DFT results

tetragonal Li<sub>2</sub>BaGeS<sub>4</sub> (space group I-42m, tetragonal)
functional: r2SCAN
heat of formation: -1.46 eV/atom

MgO (magnesium oxide)
functional: HSE06
calculated VBM–CBM gap: 6.56 eV
expt.: band gap 7.77 eV (reflectance)

rhombohedral Ba<sub>21</sub>W<sub>6</sub>MoO<sub>42</sub> (space group R-3, rhombohedral)
functional: r2SCANh
calculated band gap with SOC: 3.78 eV
ρ: 6.69 g cm⁻³
ΔE vs. competing phases: 33 meV per atom

hexagonal B<sub>3</sub>C<sub>3</sub>N<sub>2</sub> (space group P-6m2, hexagonal)
functional: r2SCAN
volume: 9.9 Å³/atom

orthorhombic Pr<sub>3</sub>AsO<sub>6</sub> (space group Cmc2<sub>1</sub>, orthorhombic), (110) surface plane
functional: r2SCAN
γ<sub>surf</sub>: 0.79 J m-2

Li2Si2O5 (space group Pbcm)
functional: HSE06
calculated VBM–CBM gap: 7.10 eV

orthorhombic ordered In<sub>0.5</sub>Ga<sub>0.5</sub>As (space group Pmc2<sub>1</sub>, orthorhombic)
functional: r2SCAN with spin-orbit coupling
valley splitting at the valence band maximum (r2SCAN): 0.000 meV

ZrCu4Cd (space group F-43m), (100) surface
functional: r2SCAN
electron work function: 4.46 eV

tetragonal Ta<sub>5</sub>Ni<sub>21</sub>Pt<sub>5</sub>Te<sub>10</sub> (space group I4, tetragonal)
functional: r2SCAN
heat of formation: -0.33 eV/atom

orthorhombic Y<sub>3</sub>Ni (space group Cmcm, orthorhombic), no spin
functional: r2SCAN
volume: 27.0 Å³/atom

Ta5Se2 (space group I4/mmm)
functional: r2SCAN+rVV10
ρ: 13.42 g cm⁻³
ΔE vs. competing phases: 1 meV per atom
cohesive energy: 7.19 eV/atom
DOS at E<sub>F</sub>: 0.60 per eV per atom

Na2Pd2Sb (space group Cmce)
functional: r2SCAN+rVV10
ρ: 5.67 g cm⁻³
ΔE vs. competing phases: 119 meV per atom
cohesive energy: 3.15 eV/atom
DOS at E<sub>F</sub>: 0.37 per eV per atom

monoclinic Na<sub>4</sub>CuSc<sub>2</sub>In<sub>3</sub>ZrS<sub>12</sub> (space group P2<sub>1</sub>/m, monoclinic), (001) surface plane
functional: the study of adsorption in HSE06+D4 (starting from r2SCAN+rVV10's structures)
E<sub>ads</sub> of CO (HSE06+D4): -0.88 eV

K2Ba3Mg2H12 (space group R-3m)
functional: DD-RSH-CAM with spin-orbit coupling
calculated DD-RSH-CAM direct–fundamental gap difference E<sub>g</sub>,dir − E<sub>g</sub>: 0.05 eV

rhombohedral Ir<sub>2</sub>Si (space group R-3m, rhombohedral), (11-23) surface plane
functional: r2SCAN
electron work function: 5.05 eV

cubic TiSnF<sub>6</sub> (space group Fm-3m, cubic)
functional: r2SCAN
heat of formation: -3.16 eV/atom

MgHf2ON2 (space group P4/nmm)
functional: r2SCAN
shear modulus of elasticity: 155 GPa
tensile modulus: 383 GPa

cubic BaHgZn<sub>3</sub>Te<sub>5</sub> (space group P2<sub>1</sub>3, cubic)
functional: a learned potential, on slabs that it relaxed and DFT didn't
weighted surface energy ⟨γ⟩ from the Wulff construction (slabs optimised with an ML potential, not with DFT): 0.40 J m-2
fractional contribution of the dominant facet family to the Wulff surface area, using MLFF-relaxed rather than DFT-relaxed slabs: 45 %
flatness of the equilibrium crystal shape from slabs relaxed with a machine-learning potential rather than DFT: 1
equilibrium crystal shape (ECS) elongation from MLFF-relaxed slabs without DFT relaxation: 1
sphericity Ψ of the Wulff construction from slabs optimized with a machine-learned interatomic potential and not with DFT: 0.95

KTiO(OH)3 (space group R-3)
functional: r2SCAN+rVV10
E<sub>ST</sub> (electron): 1.52 eV
electron polaron level below the CBM: 3.24 eV

K4CaI6 (space group R-3c)
functional: HSE06
calculated VBM–CBM gap: 4.82 eV

CaCdZn2F8 (space group I-4)
functional: a hybrid's calculation of manganese's light (HSE06 ΔSCF on r2SCAN+U's structure, scaled to measurement)
emission energy E<sub>em</sub> of Mn²⁺: 2.21 eV

monoclinic Ba<sub>2</sub>LuBO<sub>2</sub>N<sub>2</sub> (space group C2/m, monoclinic), (010) surface plane
functional: r2SCAN
γ<sub>surf</sub>: 0.94 J m-2

Pd37Se30 (space group Pm-3m)
functional: r2SCAN
ρ: 8.44 g cm⁻³
ΔE vs. competing phases: 4 meV per atom
cohesive energy: 3.75 eV/atom
DOS at E<sub>F</sub>: 0.49 per eV per atom

TlDyTe2 (space group R-3m), (10-17) surface
functional: r2SCAN+rVV10
γ<sub>surf</sub>: 0.43 J m-2